First-principles data

## tetragonal FeNi3 (space group P4/mmm)
GGA-PBEsol results
remark: not the ground state
volume: 10.6 Å³/atom
expt.: FeNi3 (Pm-3m): volume = 11.14 Å³/atom (diffraction)

## orthorhombic MgHg3S2Se2 (space group Fmm2)
GGA-PBEsol results
energy of formation: -0.45 eV/atom